Calculated properties

* monoclinic PmTiO3Cl (C2/m): r2SCAN meta-GGA phononic thermal conductivity κ_ph parallel to the crystallographic a axis at room temperature from the BTE at the r2SCAN level 1.70 W/m·K, lattice thermal cond. κ_latt ∥ b (T = 300 K, r2SCAN, Boltzmann eq.) 3.18 W/m·K, κ_L along c at room temperature (r2SCAN-BTE) 1.09 W/m·K, phonon mean-free-path at a normalised accumulated thermal conductivity of 0.5 at room temperature (Peierls–Boltzmann equation, r²SCAN) 5.1 nm, lattice contribution to the thermal conductivity at room temperature (directional average, single isotope per element, r2SCAN + BTE) 1.97 W/m·K, four-phonon scattering rate of heat-carrying phonons normalized to their total rate at room temperature (Boltzmann equation, r2SCAN functional) 16.9 %
* monoclinic LaHo3S6 (P21/m): r2SCAN meta-GGA phononic thermal conductivity κ_ph parallel to the crystallographic a axis at room temperature from the BTE at the r2SCAN level 2.57 W/m·K, lattice thermal cond. κ_latt ∥ b (T = 300 K, r2SCAN, Boltzmann eq.) 4.31 W/m·K, κ_L along c at room temperature (r2SCAN-BTE) 3.43 W/m·K, phonon mean-free-path at a normalised accumulated thermal conductivity of 0.5 at room temperature (Peierls–Boltzmann equation, r²SCAN) 40.3 nm, lattice contribution to the thermal conductivity at room temperature (directional average, single isotope per element, r2SCAN + BTE) 3.46 W/m·K, four-phonon scattering rate of heat-carrying phonons normalized to their total rate at room temperature (Boltzmann equation, r2SCAN functional) 4.0 %
* ZnAs (Pbca): r2SCAN meta-GGA phononic thermal conductivity κ_ph parallel to the crystallographic a axis at room temperature from the BTE at the r2SCAN level 2.87 W/m·K, lattice thermal cond. κ_latt ∥ b (T = 300 K, r2SCAN, Boltzmann eq.) 3.56 W/m·K, κ_L along c at room temperature (r2SCAN-BTE) 3.47 W/m·K, phonon mean-free-path at a normalised accumulated thermal conductivity of 0.5 at room temperature (Peierls–Boltzmann equation, r²SCAN) 88.0 nm, lattice contribution to the thermal conductivity at room temperature (directional average, single isotope per element, r2SCAN + BTE) 3.32 W/m·K, four-phonon scattering rate of heat-carrying phonons normalized to their total rate at room temperature (Boltzmann equation, r2SCAN functional) 8.0 %; vs measured: thermal conductivity 2 W/(m K) (295 K, total conductivity measured at 2-400 K)
* AgZnGaSe3 (Cm): r2SCAN+rVV10 phononic thermal conductivity κ_ph parallel to the crystallographic a axis at room temperature from the BTE at the r2SCAN level 1.65 W/m·K, lattice thermal cond. κ_latt ∥ b (T = 300 K, r2SCAN, Boltzmann eq.) 2.34 W/m·K, κ_L along c at room temperature (r2SCAN-BTE) 1.47 W/m·K, phonon mean-free-path at a normalised accumulated thermal conductivity of 0.5 at room temperature (Peierls–Boltzmann equation, r²SCAN) 19.3 nm, lattice contribution to the thermal conductivity at room temperature (directional average, single isotope per element, r2SCAN + BTE) 1.86 W/m·K, four-phonon scattering rate of heat-carrying phonons normalized to their total rate at room temperature (Boltzmann equation, r2SCAN functional) 33.6 %
* cubic Gd3MgO (Pm-3m): r2SCAN meta-GGA (remark: without scattering by electrons or spins; metallic, and in good metals electrons carry most of the heat; the lattice part leaves out scattering by electrons, so may be too high) phononic thermal conductivity κ_ph parallel to the crystallographic a axis at room temperature from the BTE at the r2SCAN level 7.35 W/m·K, lattice thermal cond. κ_latt ∥ b (T = 300 K, r2SCAN, Boltzmann eq.) 7.35 W/m·K, κ_L along c at room temperature (r2SCAN-BTE) 7.35 W/m·K, lattice contribution to the thermal conductivity at room temperature (directional average, single isotope per element, r2SCAN + BTE) 7.47 W/m·K, r2SCAN Boltzmann-transport lattice thermal conductivity κ_l along the best-conducting direction at room temperature 7.35 W/m·K
* Rb2TeSe4 (C2/m): r2SCAN+rVV10 phononic thermal conductivity κ_ph parallel to the crystallographic a axis at room temperature from the BTE at the r2SCAN level 1.02 W/m·K, lattice thermal cond. κ_latt ∥ b (T = 300 K, r2SCAN, Boltzmann eq.) 0.86 W/m·K, κ_L along c at room temperature (r2SCAN-BTE) 1.35 W/m·K, phonon mean-free-path at a normalised accumulated thermal conductivity of 0.5 at room temperature (Peierls–Boltzmann equation, r²SCAN) 9.0 nm, lattice contribution to the thermal conductivity at room temperature (directional average, single isotope per element, r2SCAN + BTE) 0.99 W/m·K, four-phonon scattering rate of heat-carrying phonons normalized to their total rate at room temperature (Boltzmann equation, r2SCAN functional) 10.7 %
* monoclinic yttrium disilicate (Y2Si2O7) (P21/m): r2SCAN meta-GGA phononic thermal conductivity κ_ph parallel to the crystallographic a axis at room temperature from the BTE at the r2SCAN level 7.11 W/m·K, lattice thermal cond. κ_latt ∥ b (T = 300 K, r2SCAN, Boltzmann eq.) 8.05 W/m·K, κ_L along c at room temperature (r2SCAN-BTE) 7.22 W/m·K, phonon mean-free-path at a normalised accumulated thermal conductivity of 0.5 at room temperature (Peierls–Boltzmann equation, r²SCAN) 53.9 nm, lattice contribution to the thermal conductivity at room temperature (directional average, single isotope per element, r2SCAN + BTE) 7.45 W/m·K, four-phonon scattering rate of heat-carrying phonons normalized to their total rate at room temperature (Boltzmann equation, r2SCAN functional) 3.5 %; vs measured: Y2Si2O7 (C2/m): thermal conductivity 5.4 W/(m K) (295 K)
* tetragonal Ga2SiSe (I-42d): r2SCAN meta-GGA phononic thermal conductivity κ_ph parallel to the crystallographic a axis at room temperature from the BTE at the r2SCAN level 11.76 W/m·K, lattice thermal cond. κ_latt ∥ b (T = 300 K, r2SCAN, Boltzmann eq.) 11.76 W/m·K, κ_L along c at room temperature (r2SCAN-BTE) 10.70 W/m·K, phonon mean-free-path at a normalised accumulated thermal conductivity of 0.5 at room temperature (Peierls–Boltzmann equation, r²SCAN) 112.3 nm, lattice contribution to the thermal conductivity at room temperature (directional average, single isotope per element, r2SCAN + BTE) 11.68 W/m·K, four-phonon scattering rate of heat-carrying phonons normalized to their total rate at room temperature (Boltzmann equation, r2SCAN functional) 9.3 %
* chalcopyrite zinc tin arsenide: r2SCAN+rVV10 phononic thermal conductivity κ_ph parallel to the crystallographic a axis at room temperature from the BTE at the r2SCAN level 17.77 W/m·K, lattice thermal cond. κ_latt ∥ b (T = 300 K, r2SCAN, Boltzmann eq.) 17.77 W/m·K, κ_L along c at room temperature (r2SCAN-BTE) 18.69 W/m·K, phonon mean-free-path at a normalised accumulated thermal conductivity of 0.5 at room temperature (Peierls–Boltzmann equation, r²SCAN) 247.5 nm, lattice contribution to the thermal conductivity at room temperature (directional average, single isotope per element, r2SCAN + BTE) 18.57 W/m·K, four-phonon scattering rate of heat-carrying phonons normalized to their total rate at room temperature (Boltzmann equation, r2SCAN functional) 11.6 %; vs measured: thermal conductivity 7.4 W/(m K) (298 K), thermal conductivity 15 W/(m K) (chalcopyrite, 300 K)
* rhombohedral MnTi3Se6 (R-3): r2SCAN meta-GGA (remark: without scattering by electrons or spins) phononic thermal conductivity κ_ph parallel to the crystallographic a axis at room temperature from the BTE at the r2SCAN level 3.12 W/m·K, lattice thermal cond. κ_latt ∥ b (T = 300 K, r2SCAN, Boltzmann eq.) 3.12 W/m·K, κ_L along c at room temperature (r2SCAN-BTE) 1.53 W/m·K, lattice contribution to the thermal conductivity at room temperature (directional average, single isotope per element, r2SCAN + BTE) 2.61 W/m·K, r2SCAN Boltzmann-transport lattice thermal conductivity κ_l along the best-conducting direction at room temperature 3.12 W/m·K
* AlTe (R3m): r2SCAN+D4 phononic thermal conductivity κ_ph parallel to the crystallographic a axis at room temperature from the BTE at the r2SCAN level 25.00 W/m·K, lattice thermal cond. κ_latt ∥ b (T = 300 K, r2SCAN, Boltzmann eq.) 25.00 W/m·K, κ_L along c at room temperature (r2SCAN-BTE) 1.29 W/m·K, four-phonon scattering rate of heat-carrying phonons normalized to their total rate at room temperature (Boltzmann equation, r2SCAN functional) 15.1 %, phonon mean-free-path at a normalised accumulated thermal conductivity of 0.5 at room temperature (Peierls–Boltzmann equation, r²SCAN) 106.1 nm, lattice contribution to the thermal conductivity at room temperature (directional average, single isotope per element, r2SCAN + BTE) 19.37 W/m·K
* tetragonal DyZnAsO (P4/nmm): r2SCAN meta-GGA phononic thermal conductivity κ_ph parallel to the crystallographic a axis at room temperature from the BTE at the r2SCAN level 7.31 W/m·K, lattice thermal cond. κ_latt ∥ b (T = 300 K, r2SCAN, Boltzmann eq.) 7.31 W/m·K, κ_L along c at room temperature (r2SCAN-BTE) 2.69 W/m·K, phonon mean-free-path at a normalised accumulated thermal conductivity of 0.5 at room temperature (Peierls–Boltzmann equation, r²SCAN) 17.7 nm, lattice contribution to the thermal conductivity at room temperature (directional average, single isotope per element, r2SCAN + BTE) 5.81 W/m·K, four-phonon scattering rate of heat-carrying phonons normalized to their total rate at room temperature (Boltzmann equation, r2SCAN functional) 8.0 %
* monoclinic Cu2GaAlTe2S2 (C2): r2SCAN meta-GGA phononic thermal conductivity κ_ph parallel to the crystallographic a axis at room temperature from the BTE at the r2SCAN level 5.02 W/m·K, lattice thermal cond. κ_latt ∥ b (T = 300 K, r2SCAN, Boltzmann eq.) 4.97 W/m·K, κ_L along c at room temperature (r2SCAN-BTE) 5.33 W/m·K, phonon mean-free-path at a normalised accumulated thermal conductivity of 0.5 at room temperature (Peierls–Boltzmann equation, r²SCAN) 122.2 nm, lattice contribution to the thermal conductivity at room temperature (directional average, single isotope per element, r2SCAN + BTE) 5.12 W/m·K, four-phonon scattering rate of heat-carrying phonons normalized to their total rate at room temperature (Boltzmann equation, r2SCAN functional) 14.3 %
* cubic MgCd3S4 (P-43m): r2SCAN meta-GGA phononic thermal conductivity κ_ph parallel to the crystallographic a axis at room temperature from the BTE at the r2SCAN level 8.84 W/m·K, lattice thermal cond. κ_latt ∥ b (T = 300 K, r2SCAN, Boltzmann eq.) 8.84 W/m·K, κ_L along c at room temperature (r2SCAN-BTE) 8.84 W/m·K, phonon mean-free-path at a normalised accumulated thermal conductivity of 0.5 at room temperature (Peierls–Boltzmann equation, r²SCAN) 164.4 nm, lattice contribution to the thermal conductivity at room temperature (directional average, single isotope per element, r2SCAN + BTE) 9.15 W/m·K, four-phonon scattering rate of heat-carrying phonons normalized to their total rate at room temperature (Boltzmann equation, r2SCAN functional) 24.5 %
* orthorhombic BaB2Se6 (Cmce): r2SCAN meta-GGA phononic thermal conductivity κ_ph parallel to the crystallographic a axis at room temperature from the BTE at the r2SCAN level 0.60 W/m·K, lattice thermal cond. κ_latt ∥ b (T = 300 K, r2SCAN, Boltzmann eq.) 0.69 W/m·K, κ_L along c at room temperature (r2SCAN-BTE) 0.16 W/m·K, phonon mean-free-path at a normalised accumulated thermal conductivity of 0.5 at room temperature (Peierls–Boltzmann equation, r²SCAN) 2.6 nm, lattice contribution to the thermal conductivity at room temperature (directional average, single isotope per element, r2SCAN + BTE) 0.50 W/m·K, four-phonon scattering rate of heat-carrying phonons normalized to their total rate at room temperature (Boltzmann equation, r2SCAN functional) 25.0 %
* orthorhombic K2CdO2 (Pbcn): r2SCAN meta-GGA phononic thermal conductivity κ_ph parallel to the crystallographic a axis at room temperature from the BTE at the r2SCAN level 1.37 W/m·K, lattice thermal cond. κ_latt ∥ b (T = 300 K, r2SCAN, Boltzmann eq.) 1.79 W/m·K, κ_L along c at room temperature (r2SCAN-BTE) 2.41 W/m·K, phonon mean-free-path at a normalised accumulated thermal conductivity of 0.5 at room temperature (Peierls–Boltzmann equation, r²SCAN) 22.8 nm, lattice contribution to the thermal conductivity at room temperature (directional average, single isotope per element, r2SCAN + BTE) 1.86 W/m·K, four-phonon scattering rate of heat-carrying phonons normalized to their total rate at room temperature (Boltzmann equation, r2SCAN functional) 10.0 %
* ilmenite NaSbO3 (R-3): r2SCAN meta-GGA phononic thermal conductivity κ_ph parallel to the crystallographic a axis at room temperature from the BTE at the r2SCAN level 11.90 W/m·K, lattice thermal cond. κ_latt ∥ b (T = 300 K, r2SCAN, Boltzmann eq.) 11.90 W/m·K, κ_L along c at room temperature (r2SCAN-BTE) 3.09 W/m·K, phonon mean-free-path at a normalised accumulated thermal conductivity of 0.5 at room temperature (Peierls–Boltzmann equation, r²SCAN) 40.8 nm, lattice contribution to the thermal conductivity at room temperature (directional average, single isotope per element, r2SCAN + BTE) 8.99 W/m·K, four-phonon scattering rate of heat-carrying phonons normalized to their total rate at room temperature (Boltzmann equation, r2SCAN functional) 7.5 %
* tetragonal AgAl3As2Te2 (P-4m2): r2SCAN meta-GGA phononic thermal conductivity κ_ph parallel to the crystallographic a axis at room temperature from the BTE at the r2SCAN level 3.56 W/m·K, lattice thermal cond. κ_latt ∥ b (T = 300 K, r2SCAN, Boltzmann eq.) 3.56 W/m·K, κ_L along c at room temperature (r2SCAN-BTE) 1.19 W/m·K, phonon mean-free-path at a normalised accumulated thermal conductivity of 0.5 at room temperature (Peierls–Boltzmann equation, r²SCAN) 14.7 nm, lattice contribution to the thermal conductivity at room temperature (directional average, single isotope per element, r2SCAN + BTE) 2.79 W/m·K, four-phonon scattering rate of heat-carrying phonons normalized to their total rate at room temperature (Boltzmann equation, r2SCAN functional) 23.0 %
* β-Ga2O3 (C2/m): r2SCAN meta-GGA phononic thermal conductivity κ_ph parallel to the crystallographic a axis at room temperature from the BTE at the r2SCAN level 13.51 W/m·K, lattice thermal cond. κ_latt ∥ b (T = 300 K, r2SCAN, Boltzmann eq.) 22.23 W/m·K, κ_L along c at room temperature (r2SCAN-BTE) 16.52 W/m·K, phonon mean-free-path at a normalised accumulated thermal conductivity of 0.5 at room temperature (Peierls–Boltzmann equation, r²SCAN) 72.7 nm, lattice contribution to the thermal conductivity at room temperature (directional average, single isotope per element, r2SCAN + BTE) 17.69 W/m·K, four-phonon scattering rate of heat-carrying phonons normalized to their total rate at room temperature (Boltzmann equation, r2SCAN functional) 4.8 %; vs measured: thermal conductivity 21 W/(m K) (β), thermal conductivity 0.2 W/(cm K) (β)
* orthorhombic SrLaCuS3 (Pnma): r2SCAN meta-GGA phononic thermal conductivity κ_ph parallel to the crystallographic a axis at room temperature from the BTE at the r2SCAN level 2.15 W/m·K, lattice thermal cond. κ_latt ∥ b (T = 300 K, r2SCAN, Boltzmann eq.) 2.78 W/m·K, κ_L along c at room temperature (r2SCAN-BTE) 2.01 W/m·K, phonon mean-free-path at a normalised accumulated thermal conductivity of 0.5 at room temperature (Peierls–Boltzmann equation, r²SCAN) 25.8 nm, lattice contribution to the thermal conductivity at room temperature (directional average, single isotope per element, r2SCAN + BTE) 2.32 W/m·K, four-phonon scattering rate of heat-carrying phonons normalized to their total rate at room temperature (Boltzmann equation, r2SCAN functional) 6.4 %
* LiCaN (Pnma): r2SCAN meta-GGA phononic thermal conductivity κ_ph parallel to the crystallographic a axis at room temperature from the BTE at the r2SCAN level 8.24 W/m·K, lattice thermal cond. κ_latt ∥ b (T = 300 K, r2SCAN, Boltzmann eq.) 11.89 W/m·K, κ_L along c at room temperature (r2SCAN-BTE) 6.91 W/m·K, phonon mean-free-path at a normalised accumulated thermal conductivity of 0.5 at room temperature (Peierls–Boltzmann equation, r²SCAN) 24.2 nm, lattice contribution to the thermal conductivity at room temperature (directional average, single isotope per element, r2SCAN + BTE) 9.17 W/m·K, four-phonon scattering rate of heat-carrying phonons normalized to their total rate at room temperature (Boltzmann equation, r2SCAN functional) 3.6 %
* orthorhombic yttrium orthoaluminate (YAlO3) (Pnma): r2SCAN meta-GGA phononic thermal conductivity κ_ph parallel to the crystallographic a axis at room temperature from the BTE at the r2SCAN level 9.74 W/m·K, lattice thermal cond. κ_latt ∥ b (T = 300 K, r2SCAN, Boltzmann eq.) 12.29 W/m·K, κ_L along c at room temperature (r2SCAN-BTE) 11.84 W/m·K, phonon mean-free-path at a normalised accumulated thermal conductivity of 0.5 at room temperature (Peierls–Boltzmann equation, r²SCAN) 79.8 nm, lattice contribution to the thermal conductivity at room temperature (directional average, single isotope per element, r2SCAN + BTE) 11.32 W/m·K, four-phonon scattering rate of heat-carrying phonons normalized to their total rate at room temperature (Boltzmann equation, r2SCAN functional) 3.0 %; vs measured: thermal conductivity 11 W/(m K) (orthorhombic)
* trigonal LaPdSbO6 (P312): r2SCAN meta-GGA phononic thermal conductivity κ_ph parallel to the crystallographic a axis at room temperature from the BTE at the r2SCAN level 10.18 W/m·K, lattice thermal cond. κ_latt ∥ b (T = 300 K, r2SCAN, Boltzmann eq.) 10.18 W/m·K, κ_L along c at room temperature (r2SCAN-BTE) 7.03 W/m·K, phonon mean-free-path at a normalised accumulated thermal conductivity of 0.5 at room temperature (Peierls–Boltzmann equation, r²SCAN) 34.4 nm, lattice contribution to the thermal conductivity at room temperature (directional average, single isotope per element, r2SCAN + BTE) 9.18 W/m·K, four-phonon scattering rate of heat-carrying phonons normalized to their total rate at room temperature (Boltzmann equation, r2SCAN functional) 4.4 %
* monoclinic CuMnGaS3 (Cm): r2SCAN meta-GGA (remark: without scattering by spins) phononic thermal conductivity κ_ph parallel to the crystallographic a axis at room temperature from the BTE at the r2SCAN level 7.09 W/m·K, lattice thermal cond. κ_latt ∥ b (T = 300 K, r2SCAN, Boltzmann eq.) 8.54 W/m·K, κ_L along c at room temperature (r2SCAN-BTE) 7.17 W/m·K, lattice contribution to the thermal conductivity at room temperature (directional average, single isotope per element, r2SCAN + BTE) 7.72 W/m·K, r2SCAN Boltzmann-transport lattice thermal conductivity κ_l along the best-conducting direction at room temperature 8.54 W/m·K
* tetragonal MgZnS2 (P-4m2): r2SCAN meta-GGA phononic thermal conductivity κ_ph parallel to the crystallographic a axis at room temperature from the BTE at the r2SCAN level 18.96 W/m·K, lattice thermal cond. κ_latt ∥ b (T = 300 K, r2SCAN, Boltzmann eq.) 18.96 W/m·K, κ_L along c at room temperature (r2SCAN-BTE) 15.10 W/m·K, phonon mean-free-path at a normalised accumulated thermal conductivity of 0.5 at room temperature (Peierls–Boltzmann equation, r²SCAN) 99.4 nm, lattice contribution to the thermal conductivity at room temperature (directional average, single isotope per element, r2SCAN + BTE) 18.61 W/m·K, four-phonon scattering rate of heat-carrying phonons normalized to their total rate at room temperature (Boltzmann equation, r2SCAN functional) 9.0 %
* orthorhombic Sc2TeSe2 (Immm): r2SCAN meta-GGA phononic thermal conductivity κ_ph parallel to the crystallographic a axis at room temperature from the BTE at the r2SCAN level 7.20 W/m·K, lattice thermal cond. κ_latt ∥ b (T = 300 K, r2SCAN, Boltzmann eq.) 6.67 W/m·K, κ_L along c at room temperature (r2SCAN-BTE) 4.44 W/m·K, phonon mean-free-path at a normalised accumulated thermal conductivity of 0.5 at room temperature (Peierls–Boltzmann equation, r²SCAN) 31.4 nm, lattice contribution to the thermal conductivity at room temperature (directional average, single isotope per element, r2SCAN + BTE) 6.19 W/m·K, r2SCAN four-phonon scattering fraction for heat-carrying modes at room temperature 15.22 %
* Na2HfSi2O7 (P-1): r2SCAN meta-GGA phononic thermal conductivity κ_ph parallel to the crystallographic a axis at room temperature from the BTE at the r2SCAN level 2.16 W/m·K, lattice thermal cond. κ_latt ∥ b (T = 300 K, r2SCAN, Boltzmann eq.) 2.01 W/m·K, κ_L along c at room temperature (r2SCAN-BTE) 1.93 W/m·K, phonon mean-free-path at a normalised accumulated thermal conductivity of 0.5 at room temperature (Peierls–Boltzmann equation, r²SCAN) 12.3 nm, lattice contribution to the thermal conductivity at room temperature (directional average, single isotope per element, r2SCAN + BTE) 2.05 W/m·K, four-phonon scattering rate of heat-carrying phonons normalized to their total rate at room temperature (Boltzmann equation, r2SCAN functional) 16.7 %
* hexagonal Zn2InGaO5 (P63/mmc): r2SCAN meta-GGA phononic thermal conductivity κ_ph parallel to the crystallographic a axis at room temperature from the BTE at the r2SCAN level 27.35 W/m·K, lattice thermal cond. κ_latt ∥ b (T = 300 K, r2SCAN, Boltzmann eq.) 27.35 W/m·K, κ_L along c at room temperature (r2SCAN-BTE) 15.14 W/m·K, phonon mean-free-path at a normalised accumulated thermal conductivity of 0.5 at room temperature (Peierls–Boltzmann equation, r²SCAN) 116.1 nm, lattice contribution to the thermal conductivity at room temperature (directional average, single isotope per element, r2SCAN + BTE) 24.10 W/m·K, four-phonon scattering rate of heat-carrying phonons normalized to their total rate at room temperature (Boltzmann equation, r2SCAN functional) 6.6 %
* CaFeF5 (P21/c): r2SCAN meta-GGA (remark: without scattering by spins) phononic thermal conductivity κ_ph parallel to the crystallographic a axis at room temperature from the BTE at the r2SCAN level 1.60 W/m·K, lattice thermal cond. κ_latt ∥ b (T = 300 K, r2SCAN, Boltzmann eq.) 1.83 W/m·K, κ_L along c at room temperature (r2SCAN-BTE) 1.84 W/m·K, lattice contribution to the thermal conductivity at room temperature (directional average, single isotope per element, r2SCAN + BTE) 1.77 W/m·K, r2SCAN Boltzmann-transport lattice thermal conductivity κ_l along the best-conducting direction at room temperature 1.88 W/m·K
* rhombohedral AlSiTe (R-3m): r2SCAN+rVV10 phononic thermal conductivity κ_ph parallel to the crystallographic a axis at room temperature from the BTE at the r2SCAN level 31.46 W/m·K, lattice thermal cond. κ_latt ∥ b (T = 300 K, r2SCAN, Boltzmann eq.) 31.46 W/m·K, κ_L along c at room temperature (r2SCAN-BTE) 2.20 W/m·K, phonon mean-free-path at a normalised accumulated thermal conductivity of 0.5 at room temperature (Peierls–Boltzmann equation, r²SCAN) 98.4 nm, lattice contribution to the thermal conductivity at room temperature (directional average, single isotope per element, r2SCAN + BTE) 24.31 W/m·K, four-phonon scattering rate of heat-carrying phonons normalized to their total rate at room temperature (Boltzmann equation, r2SCAN functional) 8.3 %
* monoclinic MgZn2Te3 (Cc): r2SCAN+rVV10 phononic thermal conductivity κ_ph parallel to the crystallographic a axis at room temperature from the BTE at the r2SCAN level 12.10 W/m·K, lattice thermal cond. κ_latt ∥ b (T = 300 K, r2SCAN, Boltzmann eq.) 11.03 W/m·K, κ_L along c at room temperature (r2SCAN-BTE) 11.95 W/m·K, phonon mean-free-path at a normalised accumulated thermal conductivity of 0.5 at room temperature (Peierls–Boltzmann equation, r²SCAN) 355.3 nm, lattice contribution to the thermal conductivity at room temperature (directional average, single isotope per element, r2SCAN + BTE) 11.90 W/m·K, four-phonon scattering rate of heat-carrying phonons normalized to their total rate at room temperature (Boltzmann equation, r2SCAN functional) 22.0 %
* tetragonal AuTh4Se3 (I4/mmm): r2SCAN+rVV10 (remark: without scattering by electrons; metallic, and in good metals electrons carry most of the heat; the lattice part leaves out scattering by electrons, so may be too high) phononic thermal conductivity κ_ph parallel to the crystallographic a axis at room temperature from the BTE at the r2SCAN level 28.95 W/m·K, lattice thermal cond. κ_latt ∥ b (T = 300 K, r2SCAN, Boltzmann eq.) 28.95 W/m·K, κ_L along c at room temperature (r2SCAN-BTE) 20.35 W/m·K, lattice contribution to the thermal conductivity at room temperature (directional average, single isotope per element, r2SCAN + BTE) 26.26 W/m·K, r2SCAN Boltzmann-transport lattice thermal conductivity κ_l along the best-conducting direction at room temperature 28.95 W/m·K